Computed values

- LaRhAl4Si2 in #123: r²SCAN density 4.64 g/cm³, energy relative to competing phases -48 meV per atom, cohesive energy (E_coh) 4.82 eV/atom, density of states at the Fermi energy 0.30 per eV per atom
- LiNi2IrO6 in #146: r²SCAN magnetic moment per atom 0.00 μ_B/atom
- In2Te3 in P6122: r2SCANh calculated direct band gap 1.63 eV, calculated SOC-corrected band gap 1.45 eV, density 5.42 g/cm³, energy relative to competing phases 21 meV per atom; vs measured: In2Te3 (F-43m): smallest direct gap 1.14 eV (298 K), band gap 1.2 eV, density 5.78 g/cm³ (300 K)
- Ta2Zn4N in #174: r²SCAN density 11.00 g/cm³, energy relative to competing phases 96 meV per atom, cohesive energy (E_coh) 4.17 eV/atom, density of states at the Fermi energy 0.24 per eV per atom
- CoFe3In4O12 in P21/m: r2SCAN+U magnetic moment per atom 0.00 μ_B/atom
- BiMnO3 in #14: r2SCAN+U rigidity modulus 58 GPa, Young's modulus 150 GPa
- NiPd3Cu2 in #164, double counting: fixed, bands: r2scan, kelvin: 600: r2SCAN+DMFT at 600 K with a fixed double counting, paramagnetic charge gap of the paramagnetic DMFT solution 0.0 eV, maximum single-axis long-lived local moment of the paramagnetic phase from DMFT 0.70 Bohr magnetons, largest equal-time local moment ⟨m_z²⟩^(1/2) from dynamical mean-field theory (DMFT) 1.04 Bohr magnetons
- Ca2TiF6 in Pmmn: r2SCAN+U density 3.51 g/cm³, energy relative to competing phases 9 meV per atom
- NaFeB2O6 in #15: r²SCAN V/N 8.3 Å³/atom
- Na2ZnSnO4 in #121: HSE06 calculated band gap 3.25 eV
- Ti2VCo3H5 in #129: r²SCAN calculated band gap 0.00 eV
- Tl3In2O5(OH)5 in #31, pH: 7: a Pourbaix diagram (r2SCAN+rVV10, with tabulated energies of ions and oxides) aqueous decomposition free energy ΔG_pbx at 0 V and pH 7 0.33 eV/atom, fraction of non-O, non-H atoms dissolved or released as gas at pH 7 and 0 V 60 %, Pilling–Bedworth ratio for the O-containing solids formed at pH 7 and 0 V 0.6